Simulation summary

* NiTe (nickel monotelluride) (space group R3m, rhombohedral), sheet, 2-layer slab: rVV10 work function 4.7 eV
* Sr3SiCl2 (space group Immm), (010) surface, 13.2 Å film: HISS calculated band gap 0.7 eV
* Y3SeS2 (space group P-3m1, trigonal), V_Y^{0} center (next to 3 S and 3 Se), 24-site supercell, all Δμ = 0 relative to the elemental phases: GGA-PBEsol (remark: doubtful) defect formation energy 1.2 eV
* Na4GaI5 (space group C2/m, monoclinic), (100) slab, thickness t = 6.6 Å: HISS (remark: doubtful: it includes the strain energy of another functional's geometry) surface energy 0.3 J/m2
* Ti7Rh (space group Immm), (100) surface, 4.6 Å film: vdW-DF3-opt2 (remark: doubtful: it includes the strain energy of another functional's geometry) surface energy 2.2 J/m2
* CuSbTe (space group Pnma, orthorhombic), Fe_Cu center, 1/8 substitution: GGA-PBEsol (remark: doubtful: the moment doesn't fit the electron count, so bands are partly filled on this k-mesh) net spin moment of the cell 2.67 μB, largest spin moment on one atom 2.335 μB
* CoCu6 (space group R-3m): GGA-PBEsol transverse speed of sound in a polycrystal 2.684 km/s, elastic Debye temperature 400.9 K
* YLuCu2C2 (space group Fmmm): PET-OMat-S (machine-learned potential) transverse speed of sound in a polycrystal 2.812 km/s, elastic Debye temperature 374.7 K
* PdAgF4 (space group C2/m), (100) surface, 14.3 Å film: GGA-PBEsol surface energy 0.2 J/m2
* lapieite (CuNiSbS3), (010) slab, thickness t = 11.1 Å: DFT-LDA (remark: doubtful: the gap is so narrow that the bands may be crossed or inverted) calculated band gap 0.1 eV
* TaTi2C3 (space group P-3m1): r²SCAN lattice constant a 3.100 Å, lattice constant c 7.560 Å
* Co3Cu (space group P4/mmm, tetragonal), (110) slab, thickness t = 8.7 Å: HSE calculated band gap 0.0 eV
* AgZnGaS3 (space group Cm), Cu substituting for Ag, 1 in 6: HSE calculated widest gap near the Fermi level 1.909 eV, calculated gap between filled and empty levels 1.909 eV
* Nb4W5 (space group I4/mmm, tetragonal), (100) slab, thickness t = 4.8 Å: DFT-LDA density of states within about 0.2 eV of the Fermi level 1.397 states/eV per atom
* GeCu2O4 (space group Fddd, orthorhombic): GGA-PBEsol largest spin moment on one atom 0.549 μB; vs measured: GeCu2O4 (I41/amd): ordered moment = 0.89 μB (for Cu, 2 K, neutron powder diffraction)
* Zn2SnGeAsSb3 (space group P1): GGA-PBEsol calculated band gap 0.0 eV
* Ag2BiF8 (space group C2/m): r²SCAN+D3(BJ) (remark: doubtful: it includes the strain energy of another functional's geometry) energy of formation -1.7 eV/atom
* Ta5Pd (space group Cmmm, orthorhombic), (100) slab, thickness t = 9.2 Å: r²SCAN-L (remark: doubtful: it includes the strain energy of another functional's geometry) surface energy 2.3 J/m2
* PbFCl-type BaFI, (100) slab, thickness t = 11.5 Å: PBEsol+D3 calculated smallest direct gap 4.145 eV
* Ni2AuSn4 (space group R-3m, rhombohedral), Zn_Ni center, 1/8 substitution: HSE density of states within about 0.4 eV of the Fermi level 0.316 states/eV per atom
* YRh6Si4 (space group P-6m2, hexagonal), Pd_Rh center (4-fold site), 1/18 substitution: SevenNet-l3i5 (machine-learned potential) substitution energy 0.2 eV
* TaMnIr2 (space group P4/mmm), Au substituting for Ir, 1 in 16: PBEsol+DMFT largest lasting moment of a d shell in the paramagnet 3.043 μB, largest instantaneous moment of a d shell 3.329 μB
* Y3Ir2AgIn3 (space group P-62m, hexagonal), (10-10) slab, thickness t = 13.1 Å: optB88-vdW (remark: doubtful) density of states within about 0.2 eV of the Fermi level 0.574 states/eV per atom
* BaCu2O4 (space group I4_1/a, tetragonal), V_Ba^{0} center, 28-site supercell, all Δμ = 0 relative to the elemental phases: PBEsol+D3 (remark: doubtful: it includes the strain energy of another functional's geometry) defect formation energy 9.8 eV
* MoCr2 (space group P6_3/mmc, hexagonal), V_Cr^{0} center (12-fold site), 36-atom host supercell: r²SCAN density of states within about 0.4 eV of the Fermi level 1.224 states/eV per atom
* Np2AsP (space group P4/mmm, tetragonal): LDA+SOC net moment 1.6 μB/atom
* Hf2NiAl3 (space group R-3m, rhombohedral), Mn_Hf center, 1/8 substitution: GGA-PBEsol density of states within about 0.4 eV of the Fermi level 0.766 states/eV per atom, spin polarisation near the Fermi level -7.17 %
* Mg3Pd, (11-20) film, ca. 12 Å thick, outermost magnesium exchanged for cadmium: rev-vdW-DF2 work function 4.3 eV
* K2CuP (space group Cmcm), neutral K vacancy, 32-atom cell: r²SCAN calculated widest gap near the Fermi level 1.278 eV, calculated gap between filled and empty levels 0.000 eV
* Sc3Ag4Ge2 (space group P31m, trigonal): vdW-DF2 density of states within about 0.4 eV of the Fermi level 0.514 states/eV per atom
* PdPt3Cu2Al2 (space group Fmm2, orthorhombic): PET-OMAD-S (machine-learned potential) transverse speed of sound in a polycrystal 2.346 km/s, elastic Debye temperature 328.5 K
* Ti2HgCl4 (space group P-1), Br substituting for Cl (site 2 of 2), 1 in 16: rVV10 lattice constant a 3.263 Å, lattice constant b 5.929 Å, lattice constant c 9.352 Å, mean distance from the doped site to its 3 nearest neighbours 2.687 Å, change in volume per atom 1.781 %